We ran SevenNet-0 (machine-learned potential) on SrNa2S2 (space group P-3m1) and found that its volume is 25 Å³ per atom.
When La2SeS3 (space group Imm2, #44) is calculated with hybrid DFT (HSE06), the volume is 27 Å³ per atom.
We ran hybrid DFT (HSE06) on BaSrCaPbSe4 (space group P2/m, #10) and found that its volume is 31 Å³ per atom.
When Hg2TeO4 (space group P2/c, #13) is calculated with rev-vdW-DF2, the volume is 19 Å³ per atom.
We ran Stillinger-Weber (force field) on Cd3Hg2SeTe4 (space group R3m, #160) and found that its volume is 33 Å³ per atom.
Experimentally, CdTe (F-43m) has a volume of 34.01 Å³/atom (diffraction). When CdTe (space group C2, #5) is calculated with DFT-PBEsol, the volume is 30 Å³ per atom.
When La3Au3AlGa5 (space group Cm, #8) is calculated with DFT (r2SCAN), the volume is 22 Å³ per atom.
Experiment gives AlSb (F-43m) a volume of 28.86 Å³/atom (diffraction). We ran OFR2 on AlSb (space group P63/mmc, #194) and found that its volume is 23 Å³ per atom.